DFT results

[HSE06] AlLiPo2 (#115): theoretical electronic band gap = 1.28 eV
[HSE06] ordered Rb0.5Li0.5HgSb (#164): theoretical electronic band gap = 0.00 eV
[r2SCAN] Sr2Rh2Ir3B4 (Fmmm): theoretical electronic band gap = 0.00 eV
[HSE06] AuI7Pb2 (#2): theoretical electronic band gap = 1.41 eV
[HSE06] CaB2S4 (R-3): theoretical electronic band gap = 3.88 eV
[DD-r2SCANH] γ-Li3PS4: theoretical electronic band gap = 4.90 eV
[HSE06] KNbO2F2 (P21/m): theoretical electronic band gap = 5.32 eV
[r2SCAN] NaS2Tl (#141): theoretical electronic band gap = 1.22 eV
[HSE06] antifluorite Na2Te: theoretical electronic band gap = 2.93 eV
[r2SCAN+rVV10] Ba3H4I2 (P3m1): theoretical electronic band gap = 2.71 eV
[HSE06] Ca2LiP3Zn2 (#194): theoretical electronic band gap = 1.63 eV
[r2SCAN] A15 Nb3Os (#223): theoretical electronic band gap = 0.00 eV [experiment: band gap 0 eV (a metal, no gap)]
[PBEsol] Cu3S2 (#113): theoretical electronic band gap = 0.00 eV
[G0W0 with spin-orbit coupling] BaPb2S3 (Pmmn): theoretical electronic band gap = 1.79 eV
[HSE06] MoNa2Se4 (#121): theoretical electronic band gap = 1.10 eV
[HSE06] NdZnPO (R-3m) (remark: 4f levels left out): theoretical electronic band gap = 1.87 eV
[an optimally tuned hybrid with spin-orbit coupling] BLiO4Zn2 (#26): theoretical electronic band gap = 6.18 eV
[HSE06] NaCoBeH6 (P3m1): theoretical electronic band gap = 4.12 eV
[HSE06] NaTe2Tl (#140): theoretical electronic band gap = 0.12 eV
[HSE06] Hf2KLaO6 (#8): theoretical electronic band gap = 5.71 eV
[DD-RSH-CAM with spin-orbit coupling] HfIN (#59): theoretical electronic band gap = 3.12 eV
[HSE06] Ba2LuS2Sb (#139): theoretical electronic band gap = 0.49 eV
[HSE06] H2O (#36): theoretical electronic band gap = 7.30 eV [experiment: H2O (ice, P63/mmc): optical gap 7.4 eV (ultraviolet absorption edge)]
[r2SCAN] MgZn2-type Ru2Zr: theoretical electronic band gap = 0.00 eV [experiment: band gap 0 eV (C14, a metal, no gap)]